Simulation summary

With rev-vdW-DF2, we obtain for ZnPbSSe (R3m, no. 160) (under 0.5 GPa) an effective mass of electrons of 0.61 m₀.
With DFT-HSE06, we obtain for Ni7Pt (P-6m2, no. 187) (+1% [11-20] uniaxial strain) (remark: doubtful: the cell isn't fully relaxed) a net spin moment of 0.8 Bohr magnetons per atom.
Calculations on Cu3Cr4YO12 (Im-3, no. 204) with PBEsol+DMFT yield a largest persistent d-electron local moment in the paramagnet of 2.238 Bohr magnetons and a max. d-shell μ_inst of 2.602 Bohr magnetons.
With DFT-r2SCAN, we obtain for ZrAl2BaO6 (R32, no. 155) (under 12 GPa) a calculated band gap of 3.5 eV.
Calculations on VS3 (P-1, no. 2) (under +4.5% shear between [100] and [010]) with PBEsol+DMFT yield a calculated band gap of 0.0 eV.
Calculations on NiFe4 (I4/m, no. 87) with DFT-r2SCAN (remark: doubtful: it includes the strain energy of another functional's geometry) yield a heat of formation of 0.0 eV per atom.
With r2SCAN+rVV10, we obtain for RuCuBr6 (C2/m, no. 12) a volume per atom of 27 Å3/atom.
Calculations on ScCs2I5 (P4/mmm, no. 123) (+0.75% [001] uniaxial strain) with optB86b-vdW (remark: doubtful) yield a directional harmonic mean hole mass ⟨1/m_h*⟩⁻¹ of 0.955 m₀.
Calculations on HfOI2 (R3m, no. 160) (under 1.5 GPa) with HSE06+D3 yield a strong optical absorption onset E_onset at 10 μm⁻¹ of 3.500 eV, an optical reflectivity at a wavelength of 589 nm of 23.04 %, a refractive index at 589 nm of 2.837, an extinction coefficient k at 589 nm of 0.151, a refractive index at 193 nm of 2.206 and an extinction coefficient k at 193 nm of 1.485.
Calculations on Al2In2As3Sb (Fmm2, no. 42) with SevenNet-0 (machine-learned potential) yield a Debye temperature from elastic constants of 230.0 K.
With DFT-PBEsol, we obtain for ZrV2S (Cmcm) a volume per atom of 14 Å3/atom.
Calculations on Al6Cu3Ni2Co (Pm, no. 6) with DFT-PBEsol yield a volume per atom of 12 Å3/atom.
Calculations on Ga4NiCo2Y (R-3m, no. 166) (-1.5% [0001] uniaxial strain) with OFR2 yield a density of states N(E) averaged over approximately E_F ± 0.2 eV of 0.562 states/eV per atom.
Calculations on CuAl2S3I (Cm) (+3% uniaxial strain along [100]) with HSE03 yield a calculated band gap of 2.5 eV.
Calculations on TiFe3Al2 (P4/mmm) (-3.6% biaxial strain in the (001) plane, other dimensions held) with AM05 yield a density of states N(E) averaged over approximately E_F ± 0.2 eV of 0.934 states/eV per atom, a spin polarisation in the vicinity of the Fermi level of -45.42 % and a highest spin magnetic moment among all atomic sites of 0.822 Bohr magnetons.
With r2SCAN+rVV10, we obtain for Ag5Co (Cmmm, no. 65) (remark: not the ground state) a density of states N(E) averaged over approximately E_F ± 0.2 eV of 0.290 states/eV per atom, a spin polarisation in the vicinity of the Fermi level of -6.34 % and a highest spin magnetic moment among all atomic sites of 2.024 Bohr magnetons.
Calculations on LaNa2BiS4 (P2/m) with DFT-r2SCAN yield a mean bond length between the Na site and its 6 nearest neighbours of 2.953 Å.
Calculations on Ba3Sb2P4 (C2/c) with SevenNet-0 (machine-learned potential) (remark: doubtful: it relaxed to a cell whose proportions differ from the given one's by over 8%) yield a volume per atom of 31 Å3/atom.
With DFT-r2SCAN, we obtain for AlCuNiHf (P-3m1, no. 164) a lattice parameter along the a axis of 4.116 Å, a c of 7.958 Å, a volumetric mass density of 9.323 g/cm3 and an avg. NN distance r_NN of 2.501 Å.
With GFN1-xTB (tight binding), we obtain for rock-salt indium nitride (-2.4% equibiaxial strain in (001), other strain components zero) (remark: without LO-TO splitting) a highest-frequency Γ mode without LO–TO splitting of 300 cm^-1. Experimentally, InN (F-43m) has a highest zone-centre phonon of 457 cm⁻¹ (film, Raman scattering).
Calculations on Ni2RhIr7 (P3m1, no. 156) with r2SCAN+SOC (remark: doubtful: the average over energy may be far from the value at the Fermi level itself, and can even change the other way) yield a density of states N(E) averaged over approximately E_F ± 0.2 eV of 1.279 states/eV per atom.
With DFT-PBEsol, we obtain for TiCr2 (Fd-3m) (-2.4% uniaxial strain along [111]) an energy relative to the unstrained structure of 5.386 meV per atom and a tension-positive uniaxial stress of -5.343 GPa.
With DFT-r2SCAN, we obtain for Al2Ga5Sb7 (I-4m2, no. 119) (+1.2% [001] uniaxial strain) a directional harmonic mean hole mass ⟨1/m_h*⟩⁻¹ of 0.100 m₀, an energy relative to the unstrained structure of 0.771 meV per atom and a tension-positive uniaxial stress of 0.768 GPa.
Calculations on Mo3SiC (Cmcm) with optB88-vdW (remark: doubtful: it includes the strain energy of another functional's geometry) yield a heat of formation of -0.2 eV per atom.